Calculated properties

Calculations on monoclinic CuTiTaO<sub>5</sub> (C2/m) with DFT (r2SCAN) yield a V/N of 14.3 Å^3/atom.

With DFT (r2SCAN), we obtain for trigonal ZrAu<sub>2</sub>Al<sub>2</sub> (P-3m1) a V/N of 19.5 Å^3/atom.

Calculations on Ca4Fe5VO14 (Pma2) with DFT (r2SCAN) yield a V/N of 13.8 Å^3/atom.

Calculations on triclinic GaZr<sub>2</sub>MoN<sub>5</sub> (P1) with DFT (r2SCAN) yield a V/N of 12.3 Å^3/atom.

With DFT (r2SCAN), we obtain for orthorhombic VPdAu (Imm2) a V/N of 15.5 Å^3/atom.

With r2SCAN+rVV10, we obtain for trigonal ScTiSbO<sub>6</sub> (P321) a V/N of 10.9 Å^3/atom.

With DFT (r2SCAN), we obtain for triclinic SrO<sub>2</sub> (P1) a V/N of 15.3 Å^3/atom. As measured, SrO2 (I4/mmm) has a volume of 13.76 Å³/atom (diffraction).

Calculations on orthorhombic Nb<sub>2</sub>V<sub>10</sub>Au<sub>3</sub>Hg (Fmm2) with DFT (r2SCAN) yield a V/N of 15.4 Å^3/atom.

Calculations on NiW2O7 (Pnna) with r2SCAN+U+rVV10 yield a V/N of 11.2 Å^3/atom.

Calculations on tetragonal CdFe<sub>2</sub>S<sub>4</sub> (I-4) with DFT (r2SCAN) yield a V/N of 22.6 Å^3/atom.

With r2SCAN+U, we obtain for orthorhombic MnScF<sub>7</sub> (Imma) a V/N of 14.3 Å^3/atom.

Calculations on orthorhombic AlRhZrO<sub>5</sub> (Pbam) with DFT (r2SCAN) yield a V/N of 10.3 Å^3/atom.

With DFT (r2SCAN), we obtain for VFe2Ir (F-43m) a V/N of 12.9 Å^3/atom.

With DFT (r2SCAN), we obtain for MnIrB (Amm2) a V/N of 11.5 Å^3/atom.

Calculations on tetragonal Mn<sub>17</sub>Co<sub>10</sub>SnSi<sub>8</sub> (I4/mmm) with DFT (r2SCAN) yield a V/N of 11.5 Å^3/atom.

Calculations on trigonal Pb<sub>2</sub>BiO<sub>6</sub> (P-3) with DFT (r2SCAN) yield a V/N of 14.9 Å^3/atom.